Task: estimate the LDA result for WMoIrAl (F-43m).
Answer: volume per atom 14.5 Å³ per atom

Task: estimate the SevenNet-0 (machine-learned potential) result for Si6CSn2Ge3 (C2) (-0.8% biaxial strain in the (001) plane).
Answer: volume per atom 20.7 Å³ per atom

Task: estimate the r²SCAN result for RbBeBr3 (Cmc2_1).
Answer: volume per atom 31.8 Å³ per atom

Q: What does r²SCAN give for Mg3NSb (Pm-3m) (at 5 GPa)?
A: The volume per atom is 15.5 Å³ per atom.

Task: estimate the r²SCAN result for LuCoF6 (R-3).
Answer: volume per atom 14.4 Å³ per atom

Task: estimate the HISS result for CdHgZn4Se2Te4 (P2).
Answer: volume per atom 25.6 Å³ per atom

Q: What does MS1 give for MgPdTe (F-43m)?
A: The volume per atom is 21.1 Å³ per atom.

Q: What does vdW-DF3-opt2 give for Mg2TiGa (P4/mmm)?
A: The volume per atom is 17.7 Å³ per atom.

Q: What does PBEsol give for ordered Sc0.5In0.5N (R3m) (-1% biaxial strain in the (0001) plane)?
A: The volume per atom is 14.7 Å³ per atom.

Q: What does r2SCAN+D3(BJ)-ATM give for ZnS (P63mc) (+1% uniaxial strain along [1-100])?
A: The volume per atom is 19.4 Å³ per atom.
As measured, unstrained ZnS (16-layer polytype, P63mc) has a volume of 19.78 Å³/atom (diffraction).

Q: What does PBEsol give for ZnAu2Al (P4/mmm)?
A: The volume per atom is 15.6 Å³ per atom.

Task: estimate the PBEsol result for lithium hexafluorogermanate (P-31m).
Answer: volume per atom 9.8 Å³ per atom
Experiment gives Li2GeF6 (P321) a volume of 10.48 Å³/atom (diffraction).

Q: What does MACE-MPA-0 (machine-learned potential) give for La3As2Bi (P-3m1)?
A: The volume per atom is 32.0 Å³ per atom.

Task: estimate the r2SCAN+SOC result for Zr4TiZn (P4/mmm).
Answer: volume per atom 20.7 Å³ per atom

Task: estimate the PBEsol result for TaV5Rh2 (P-4m2).
Answer: volume per atom 13.8 Å³ per atom

Q: What does rVV10 give for ScPd2Cu (P4/mmm)?
A: The volume per atom is 15.7 Å³ per atom.

Task: estimate the SCAN result for HfTiMo2 (Fm-3m).
Answer: volume per atom 16.6 Å³ per atom

Q: What does PBEsol give for Cd6Te5Se (Cm) (+2.25% biaxial strain in the (010) plane)?
A: The volume per atom is 33.9 Å³ per atom.

Q: What does MS-PBEl give for MgYLa2O (P4/mmm)?
A: The volume per atom is 25.6 Å³ per atom.

Q: What does PBEsol give for tetragonal SnTiO3?
A: The volume per atom is 12.9 Å³ per atom.

Task: estimate the r2SCAN+D3(BJ)-ATM+SOC result for Ca4BiTe2Br (I4/mmm) (at 1 GPa).
Answer: volume per atom 30.8 Å³ per atom

Task: estimate the r2SCAN+SOC result for TaMo5 (Cmmm) (+1% biaxial strain in the (001) plane).
Answer: volume per atom 16.2 Å³ per atom

Q: What does r²SCAN give for Sr6ZrO8 (Fm-3m)?
A: The volume per atom is 17.5 Å³ per atom.

Q: What does GFN1-xTB (tight binding) give for In5GaP5As (Pmm2)?
A: The volume per atom is 25.9 Å³ per atom.

Q: What does PBEsol give for ordered Mo1.5W0.5IrCu (C222)?
A: The volume per atom is 14.0 Å³ per atom.

Task: estimate the r2SCAN+SOC result for germanium oxide (Ima2) (-1% uniaxial strain along [100]).
Answer: volume per atom 19.3 Å³ per atom
Experiment gives unstrained GeO2 (P42/mnm) a volume of 9.21 Å³/atom (diffraction).

Q: What does optB88-vdW give for iron diboride (P6/mmm)?
A: The volume per atom is 7.4 Å³ per atom.
In the lab, FeB2 (P6/mmm) shows a volume of 8.12 Å³/atom (diffraction).

Task: estimate the TPSS result for B4P2NSb (P-4m2).
Answer: volume per atom 11.6 Å³ per atom

Task: estimate the PET-MAD-S 1.6 (machine-learned potential) result for ruthenium monoboride (Immm).
Answer: volume per atom 10.2 Å³ per atom

Q: What does PET-OMat-S (machine-learned potential) give for Ta2VMo3 (P4/mmm)?
A: The volume per atom is 16.1 Å³ per atom.

Q: What does r2SCAN-L give for KGeO3 (P4mm)?
A: The volume per atom is 14.1 Å³ per atom.

Task: estimate the MS0 result for NiAs-type MgSe (P63/mmc) (-0.75% biaxial strain in the (0001) plane).
Answer: volume per atom 20.2 Å³ per atom